First-principles data

[r2SCAN meta-GGA] NbRh3 (Pm-3m), ε_biax = +1.5% in the (110) plane: volume = 14.8 Å³/atom [experiment: unstrained NbRh3 (Pm-3m): volume 14.43 Å³/atom (diffraction)]